Within r²SCAN, a neutral missing Ag atom (Va_Ag) in silver copper vanadium selenide AgCu2VSe4 (P-42m, No. 111) (32-atom host supercell) is found to have a calculated widest DOS gap near the Fermi level EF of 0.939 eV and a calculated highest occupied to lowest unoccupied eigenvalue gap of 0.000 eV.
Within HSE, a neutral Sc vacancy (site 2 of 2) in YSc2AlO6 (R3) (40-atom cell) is found to have a calculated widest DOS gap near the Fermi level EF of 4.133 eV, a calculated highest occupied to lowest unoccupied eigenvalue gap of 1.817 eV, a total spin moment ms of the cell of 3 μ_B and a maximum site-projected spin moment of 0.526 μ_B.
S substituting for Se (5-fold site) in KZrSe2F (P21/m) (1 in 16) was studied in M11, where its calculated widest DOS gap near the Fermi level EF equals 6.797 eV and its calculated highest occupied to lowest unoccupied eigenvalue gap equals 6.797 eV.
Within HSE, a neutral missing O atom (v_O) (site 5 of 6) in SrBiNO5 (P1, No. 1) (32-atom host supercell) is found to have a calculated widest DOS gap near the Fermi level EF of 1.774 eV and a calculated highest occupied to lowest unoccupied eigenvalue gap of 1.774 eV.
A neutral Sn vacancy in Cd2SnBr6 (C2/m) (36-atom cell) was studied in revPBE0 (remark: doubtful), where its calculated widest DOS gap near the Fermi level EF equals 2.308 eV.
Within MS-B86bl, wurtzite-derived Zn2PN3 is found to have a calculated widest DOS gap near the Fermi level EF of 2.817 eV and a calculated highest occupied to lowest unoccupied eigenvalue gap of 2.817 eV. In experiments on it, the band gap is 3.7 eV (powder, diffuse reflectance).
Within MGGAC, the barium lead osmium oxide BaPbOsO6 (P312, No. 149) (remark: doubtful) is found to have a calculated widest DOS gap near the Fermi level EF of 0.517 eV.
Within HSE, Si substituting for Al (Si_Al) (site 4 of 4) in Al7N2As5 (Cm, No. 8) (1 of 14 replaced) is found to have a calculated widest DOS gap near the Fermi level EF of 0.266 eV and a calculated highest occupied to lowest unoccupied eigenvalue gap of 0.000 eV.
Within mBJ, GeAs2Te4 (R-3m, No. 166) is found to have a calculated widest DOS gap near the Fermi level EF of 0.407 eV and a calculated highest occupied to lowest unoccupied eigenvalue gap of 0.407 eV.
Within DD-RSH-CAM, AgTe3I (Pmna) is found to have a calculated widest DOS gap near the Fermi level EF of 1.917 eV and a calculated highest occupied to lowest unoccupied eigenvalue gap of 1.917 eV.
Cl substituting for F (Cl_F) (2-fold site) in Zn2SiF8 (C2/m, No. 12) (1 of 24 replaced) was studied in HSE, where its calculated widest DOS gap near the Fermi level EF equals 6.172 eV and its calculated highest occupied to lowest unoccupied eigenvalue gap equals 6.172 eV.
Mg2Cd2STe3 (C2) was studied in DD-r2SCANH, where its calculated widest DOS gap near the Fermi level EF equals 2.848 eV and its calculated highest occupied to lowest unoccupied eigenvalue gap equals 2.848 eV.